## CsLaTi$_{2}$Se$_{6}$ [P$\bar{6}$m2]
AM05 results
theoretical energy band gap: 0.0 eV

## CdZn$_{3}$O$_{4}$ [P3m1], (0001) biaxial strain, ε = -0.75%
HSE06@PBE results
theoretical energy band gap: 1.7 eV
experiment: CdZn3O4 (alloy, P63mc): band gap = 2.46 eV (film, near-band-edge luminescence)

## HgZn$_{2}$S$_{2}$Se [P3m1]
GW (G0W0 from PBE) results
theoretical energy band gap: 1.3 eV

## SiGe [R$\bar{3}$m]
RPBE results
theoretical energy band gap: 0.5 eV
experiment: Si0.5Ge0.5 (alloy, amorphous): optical gap = 1.43 eV (film, hydrogenated a-Si,Ge:H, about 50 at.% Ge, magnetron sputtered, Tauc plot)

## ScIn$_{2}$GaN$_{4}$ [Cm], under 2.5 GPa pressure
HSE06 hybrid DFT results
theoretical energy band gap: 2.2 eV

## MoSSe [P$\bar{6}$m2], (0001)-plane biaxial strain: +1.6%, cell clamped out of plane
GFN1-xTB (tight binding) results
remark: doubtful: it relaxed to a cell whose proportions differ from the given one's by over 8%
theoretical energy band gap: 0.3 eV
experiment: MoSSe (P3m1): band gap = 1.96 eV (film, 1 layer, 13 K, scanning tunnelling spectroscopy)

## BaTiO$_{3}$ (barium metatitanate) [Amm2]
HSE06 hybrid DFT results
theoretical energy band gap: 3.8 eV
experiment: BaTiO3 (phase not stated): band gap = 3.41 eV (polycrystal, thermal gap extrapolated to 0 K from high-temperature redox enthalpies, high-temperature equilibrium conductivity)

## K2NiF4-type Ba$_{2}$ZrS$_{4}$, (001) biaxial strain, ε = -0.5%
HSE06@PBE results
theoretical energy band gap: 1.6 eV

## MgZn5O6 [P3m1]
HSE06@PBE results
theoretical energy band gap: 2.7 eV

## Sn$_{4}$S$_{2}$TeSe [Pm], under 1.5 GPa pressure
HSE06 hybrid DFT results
theoretical energy band gap: 0.5 eV

## Ge$_{2}$SSe [Pmn2$_{1}$]
GW (G0W0 from PBE) results
theoretical energy band gap: 1.4 eV
experiment: Ge2SSe (alloy, Pnma): band gap = 1.38 eV (polarised absorption and photoreflectance)

## SnPbO$_{3}$ [Amm2]
B3LYP results
theoretical energy band gap: 3.2 eV
experiment: SnPbO3 (Fd-3m): band gap = 2.8 eV (powder, UV-vis diffuse reflectance)

## In$_{4}$C$_{2}$Ge [R3m], under 4 GPa pressure
rev-vdW-DF2 results
theoretical energy band gap: 0.0 eV

## BaPbSn$_{2}$O$_{6}$ [P4/mmm], +1.2% shear, axes [110] and [001]
DFT (PBEsol) results
theoretical energy band gap: 1.2 eV

## Mg6SnAs [Amm2]
RPBE results
theoretical energy band gap: 0.0 eV

## TaReSe$_{4}$ [P$\bar{6}$m2], fixed TiReSe$_{4}$ cell
PBE+D3(BJ) results
theoretical energy band gap: 0.0 eV

## WMoSe$_{4}$ [P2$_{1}$/m]
optB88-vdW results
theoretical energy band gap: 0.0 eV
experiment: Mo0.5W0.5Se2 (monolayer, P63/mmc): optical gap = 1.57 eV (monolayer, 300 K, photoluminescence)

## In$_{2}$GaAlS$_{6}$ [P$\bar{6}$m2]
DFT (PBEsol) results
theoretical energy band gap: 0.3 eV

## SnMoSe$_{4}$, freestanding sheet
RPBE results
theoretical energy band gap: 0.0 eV

## TiSiC$_{2}$ [P3m1]
HSEsol results
theoretical energy band gap: 1.8 eV

## SnGe$_{3}$S$_{4}$ [Pm]
HSE03 results
theoretical energy band gap: 1.3 eV
experiment: Ge0.75Sn0.25S (Pnma): band gap = 1.4 eV (nanostructure, diffuse reflectance)

## Ta$_{2}$ZrN$_{3}$ [P$\bar{6}$2m]
PBE+rVV10L results
theoretical energy band gap: 0.0 eV

## Be$_{2}$Mn [P6$_{3}$/mmc], (0001) biaxial strain, ε = +1.6%
DFT (PBEsol) results
theoretical energy band gap: 0.0 eV

## YGaN$_{2}$ [P3m1]
DFT (PBEsol) results
theoretical energy band gap: 0.9 eV